First-principles data

AsSe$_2$Te (P1) was studied in HSE06, where its formation energy from the elements equals -0.1 eV atom⁻¹. Cd$_3$Cu (P4$_2$/mnm) was studied in r2SCAN, where its B$_0$ equals 69 GPa. scheelite-type CaMoO$_4$ (I4$_1$/a) was studied in PBE0, where its calculated smallest valence-to-conduction band separation at the same k-point equals 5.84 eV, its crystal density equals 4.23 g cm⁻³ and its E$_{hull}$ (compound itself excluded from the hull) equals -151 meV per atom. In the lab, CaMoO4 (I41/a) shows a band gap of 3.79 eV (tetragonal scheelite, powder, UV-vis diffuse reflectance) and a density of 4.255 g/cm³ (single crystal, 298 K). PbNb2O6 (C2/c) was studied in r2SCAN+rVV10, where its formation energy from the elements equals -2.7 eV atom⁻¹. Within r2SCAN, the In$_4$LaNi (112) surface (Cmcm) (non-spin-polarized) is found to have an E$_{vac}$ − E$_F$ of 4.0 eV. Within r2SCAN, N$_4$Ta$_2$Zr (Cmcm) is found to have an energy width of the hyperbolic regime of 0.00 eV, a chroma of 14, a lightness L* of 62, a CIE a* of 3, a CIELAB b* of 14 and a smallest principal plasma frequency ħω_p of 2.55 eV. the CsMo$_6$Se$_7$ (10-11) surface (R-3) was studied in r2SCAN, where its specific surface energy equals 0.2 J/m². Within Boltzmann equation in r2SCAN, O$_3$SrZn$_2$ (Pmn2$_1$) (temperature: 300) is found to have an average κ$_L$ at room temperature (BTE, r2SCAN) of 6.26 W/mK, a r2SCAN phonon thermal conductivity κ$_{ph}$ in the direction of poorest heat conduction at room temperature of 5.40 W/mK, a ratio of maximum to minimum directional lattice thermal conductivity at room temperature from the Boltzmann transport equation with the r2SCAN functional of 1.44, an average phonon broadening relative to mode frequency at room temperature from the BTE with the r2SCAN functional of 2.80 % and a relative coherence contribution to the lattice thermal conductivity at room temperature (BTE, r2SCAN) of 4.34 %. AgCa$_2$F$_8$La (I4/mmm) was studied in HSE06, where its calculated E$_g$ equals 5.6 eV. GaGe$_2$LiSe$_6$ (Cc) was studied in HSEsol, of the electrons alone, at long wavelengths, where its birefringence magnitude equals 0.111 and its refr. index equals 2.412. Ag$_2$SeSiTe$_2$ (Cmc2$_1$) was studied in HSE06, where its calculated E$_g$ equals 1.1 eV. Within r2SCAN, AlNY$_3$ (Pm-3m) is found to have an absolute ratio of negative- to positive-Grüneisen mode contributions to thermal expansion at room temperature, calculated with r²SCAN of 0.00 % and an orientationally averaged coefficient of linear thermal expansion α$_L$ at room temperature from fully quasiharmonic r²SCAN calculations of 8.6 10⁻⁶/K. the Hf$_3$InO (010) surface (Cmcm) was studied in r2SCAN, where its E$_{vac}$ − E$_F$ equals 3.7 eV. Within a model fitted to full electron-phonon transport (PBEsol, on bands fitted to HSE06's), AlGaS$_3$ (Cc) is found to have a maximum n-type power factor (direction-averaged, from a model fitted to full matrix elements) of 3.2 μW/(cm K²). Ag$_4$LaSi$_2$ (Cmmm) was studied in r2SCAN, where its ratio of the second-largest to the largest principal plasma energy equals 0.89, its solar absorptance of a flat surface equals 39 %, its visible light transmission (VLT) at 10 nm film thickness equals 32 %, its localised surface plasmon Q factor (−ε$_1$/ε$_2$) for 633 nm light equals 0.15, its optical reflectivity at a wavelength of 633 nm equals 53 % and its reflectance difference between polarizations at 633 nm equals 17 points. C$_3$Nb$_2$Ti$_2$ (C2/m) was studied in r2SCAN, where its electron-phonon resistivity at 300 K equals 28 micro-ohm cm. Within r2SCAN, at 300 K with vibrations, Pd2Sn (Pnma) is found to have a V(300 K) from r2SCAN with phonon contributions of 17.04 A^3/atom. Within r2SCAN, intrinsic part, bands filled at 300 K, Al$_2$Sr$_3$Zn$_3$ (Cmcm) is found to have a SHC for spin along the spin-current direction (r2SCAN) of 43 ħ/e S/cm and an intrinsic spin Hall conductivity calculated with r²SCAN of 26 ħ/e S/cm. Within r2SCAN, AsHf$_6$Sn$_2$ (P-62m) is found to have a magnetic moment per atom of 0.0 μ_B/atom. Within r2SCAN's bands fitted to HSE06's (with spin-orbit coupling), HgTe$_3$Zn$_2$ (Imm2) (temperature: 600, bands: hse06, carriers: holes, doping: 19) is found to have an electronic band gap used (HSE06 hybrid functional, spin-orbit effects included) of 1.04 eV. Within HSE06, Ag$_2$HgSe$_2$SiTe$_2$ (C2) is found to have a calculated smallest valence-to-conduction band separation at the same k-point of 1.24 eV, a calculated band gap with SOC of 1.08 eV, a crystal density of 6.15 g cm⁻³ and an E$_{hull}$ (compound itself excluded from the hull) of 52 meV per atom. Within HSE06+D3, SeTe$_2$Y$_2$ (Immm) is found to have a calculated E$_g$ of 0.7 eV. Within r2SCAN, the InIrY$_4$ (100) surface (F-43m) is found to have a specific surface energy of 1.2 J/m². Within Boltzmann equation in the hybrid HSE06, BaN$_2$Si (Cmce) is found to have a κ$_C$/(κ$_P$ + κ$_C$) at room temperature (phonon BTE, HSE06) of 3.71 %, a ratio of maximum to minimum directional lattice thermal conductivity at room temperature from the Boltzmann transport equation with HSE06 of 2.79, a min. principal κ$_L$ (300 K, BTE, HSE06) of 3.14 W/mK, a HSE06 average phonon linewidth-to-frequency ratio at room temperature of 1.4 % and a HSE06 lattice thermal conductivity κ$_{lat}$ at room temperature, averaged over x, y and z of 6.76 W/mK. GeO$_5$Sc$_2$ (Amm2) was studied in r2SCAN, where its B$_0$ equals 169 GPa. B$_2$CaO$_6$Zr (R-3) was studied in r2SCAN with independent particles and HSE06's gap, at long wavelengths, where its zero-frequency birefringence at the independent-particle level equals 0.069 and its zero-frequency IPA refractive index n(0) equals 1.77. Within r2SCAN+rVV10, the In$_3$LiSr$_4$ (11-20) surface (R-3m) is found to have a specific surface energy of 0.7 J/m². ordered SnTe$_{0.5}$S$_{0.5}$ (P2$_1$/m) (gap: HSE06, wavelength: 589, thickness: 500) was studied in r2SCAN+rVV10 with independent particles and HSE06's gap, at long wavelengths, where its zero-frequency IPA refractive index n(0) equals 4.10 and its zero-frequency birefringence at the independent-particle level equals 0.247. Within r2SCAN, Th2Ga4Al3 (Cmce) is found to have a crystal density of 7.59 g cm⁻³, an E$_{hull}$ (compound itself excluded from the hull) of 28 meV per atom, a cohesive energy E$_c$ of 4.25 eV atom⁻¹ and a DOS(E$_F$) of 0.40 per eV per atom. Ge$_2$PdY (Immm) was studied in r2SCAN, where its B$_0$ equals 109 GPa. Within r2SCAN+U, the (100) surface of TiV2O4 (Fd-3m) is found to have a specific surface energy of 1.8 J/m². the Ba$_4$Nb$_2$O$_9$ (0001) surface (P6$_3$/m) was studied in r2SCAN, where its ionization energy equals 3.4 eV.